crystal & symmetry & system & measured & method & remark & result \\
\hline
ordered Ge$_{0.25}$Sn$_{0.75}$O$_2$ & #160 & - & - & MACE-MPA-0 (machine-learned potential) & - & heat of formation -1.4 eV per atom \\
SrHg intermetallic & #166 & - & - & GGA-PBEsol & - & a-axis lattice constant 5.545 angstrom; unit-cell edge length c 6.793 angstrom; theoretical density 7.937 g cm⁻³; ⟨d$_{NN}$⟩ 3.396 angstrom; avg. distance from Sr to its 8 NNs 3.396 angstrom \\
beryllium zinc oxide (BeZnO$_2$) & #156 & - & - & HSE & - & theoretical maximum bandgap in the neighbourhood of the Fermi energy 2.717 eV; theoretical E$_{gap}$ (HOMO-LUMO) 2.717 eV \\
tungsten titanium oxide (WTi$_3$O$_8$) & #65 & Bi$_\text{Ti}$ center (site 1 of 2), 1 out of 6 & - & r²SCAN & - & electronic DOS in a window of about ±0.4 eV centered on the Fermi energy 0.239 states/eV per atom; spin polarization P close to the Fermi level 61.18 %; M$_{tot}$ per cell 2.974 Bohr magnetons; largest single-site spin moment (m$_{max}$) 0.401 Bohr magnetons \\
ordered PbS$_{0.5}$Se$_{0.5}$ & #12 & (010) surface plane, 4.2 Å thick film & - & GGA-PBEsol & - & ionization potential 4.7 eV \\
TaWMo intermetallic & #107 & (110) surface plane, 4.5 Å thick film & - & PET-OMAD-S (machine-learned potential) & - & γ$_{surf}$ 3.0 J/m² \\
vanadium chromium oxide (V$_3$CrO$_8$) & #65 & Ta$_\text{V}$ center (site 2 of 2), 1 out of 6 & - & r²SCAN & - & electronic DOS in a window of about ±0.4 eV centered on the Fermi energy 0.277 states/eV per atom; spin polarization P close to the Fermi level 99.55 %; M$_{tot}$ per cell 10 Bohr magnetons; largest single-site spin moment (m$_{max}$) 2.191 Bohr magnetons \\
AlB$_3$N$_2$P$_2$ & #11 & - & - & PBE+D3(BJ) & - & average volume per atom 13 Å^3/atom \\
Ca$_2$CuO$_2$Cl$_2$ & #139 & - & volume = 15.99 Å³/atom (diffraction) & GGA-PBE & - & average volume per atom 17 Å^3/atom \\
CaCN$_2$ & #166 & (11$\bar{2}$0) surface plane, 7.4 Å thick film & - & HSE06@PBE & - & theoretical VBM–CBM gap 4.1 eV \\
Cs$_2$CdSe$_2$O$_6$ & #166 & - & volume = 18.52 Å³/atom (298 K, diffraction) & DFT-LDA & - & average volume per atom 18 Å^3/atom \\
bcc Fe & #229 & - & saturation moment per atom = 2.2 μB (bcc) & GGA-PBE & - & magnetic moment per atom 2.2 Bohr magnetons per atom \\
ordered Mg$_{0.5}$Zn$_{0.5}$Se & #156 & - & - & GGA-PBE & - & C$_{13}$ 31.96 GPa; C$_{33}$ 88.66 GPa; C$_{44}$ 16.39 GPa \\
HfSnGe$_2$O$_8$ & #119 & - & - & GGA-PBEsol & - & static k value 14 \\
hexagonal NbSi$_2$ & - & (0001) surface plane, 4.4 Å thick film & - & GGA-PBE & - & ⟨d$_{NN}$⟩ 2.587 angstrom; film thickness (nucleus to nucleus) 2.307 angstrom; shortest interatomic distance 2.587 angstrom \\
ordered LiCl$_{0.75}$Br$_{0.25}$ & #166 & (11$\bar{2}$0) surface plane, 7.4 Å thick film & - & GGA-PBEsol & - & theoretical VBM–CBM gap 4.9 eV \\
lithium aluminum hydride (LiAlH$_4$) & #215 & (110) surface plane, 14.2 Å thick film & - & GGA-PBEsol & - & film thickness (nucleus to nucleus) 14.15 angstrom; shortest interatomic distance 1.603 angstrom \\
Ga2AlAs2Sb & I-4m2 & - & - & vdW-DF-cx & doubtful: it includes the strain energy of another functional's geometry & heat of formation -0.3 eV per atom \\
W$_2$Mo intermetallic & #139 & - & - & BLYP & - & electronic DOS in a window of about ±0.4 eV centered on the Fermi energy 0.572 states/eV per atom \\
lutetium sulfide (LuS) & - & (001) slab, about 11 Å thick, with zirconium in place of the outermost lutetium & - & DFT-LDA & - & electronic DOS in a window of about ±0.2 eV centered on the Fermi energy 0.540 states/eV per atom \\
Al$_4$B$_4$N$_7$As & #6 & C$_\text{N}$ center (site 2 of 7), 14.3% C-doped & - & rVV10 & - & electronic DOS in a window of about ±0.4 eV centered on the Fermi energy 0.032 states/eV per atom \\
Mg6CdO7 & R-3m & Cl substituting for O (site 1 of 4), 4.76% Cl & - & r²SCAN & - & theoretical maximum bandgap in the neighbourhood of the Fermi energy 2.661 eV; theoretical E$_{gap}$ (HOMO-LUMO) 0.000 eV \\
zirconium molybdenum carbide (Zr$_3$MoC$_4$) & #12 & - & - & SCAN & - & electronic DOS in a window of about ±0.4 eV centered on the Fermi energy 0.318 states/eV per atom \\
hexagonal GaN & - & H$_\text{i}$ (q = 0) center, 36-site supercell, μ_N at the N-rich limit & - & MACE-MPA-0 (machine-learned potential) & - & ΔE$_f$ 1.4 eV \\
B1 YN & - & (001) surface plane, 4.9 Å thick film & - & DFT-LDA & - & electron affinity 2.7 eV \\
zinc-blende CdTe & #216 & (110) surface plane, 9.1 Å thick film & CdTe (F-43m): electron affinity = 4.28 eV & HSE06@PBE & - & electron affinity 3.4 eV \\
ilmenite-type ZnGeO3 & R-3 & (11-20) surface, 7.5 Å film & - & HSE06@PBE & - & ionization potential 8.6 eV \\
MgO & F-43m & (110) surface, 11.4 Å film & MgO (Fm-3m): mean surface energy = 1 J/m² (298 K, in vacuum) & r²SCAN & - & γ$_{surf}$ 1.5 J/m² \\
GaAl2PAs2 & Cm & - & - & optB88-vdW & doubtful: it includes the strain energy of another functional's geometry & heat of formation -0.6 eV per atom \\
ordered NbAs$_{0.5}$P$_{0.5}$ & #25 & (100) surface plane, 5.1 Å thick film & - & optB88-vdW & - & theoretical VBM–CBM gap 0.0 eV \\
Au$_2$In$_3$Sn intermetallic & #160 & - & - & GGA-PBE & - & theoretical VBM–CBM gap 0.0 eV \\
NaCl-type SnSe & - & (001) surface plane, 11.9 Å thick film & SnSe (orthorhombic (GeS-type, Pnma)): ionisation energy = 4.92 eV ((100) face, XPS secondary cut-off) & GGA-PBE & - & ionization potential 4.3 eV \\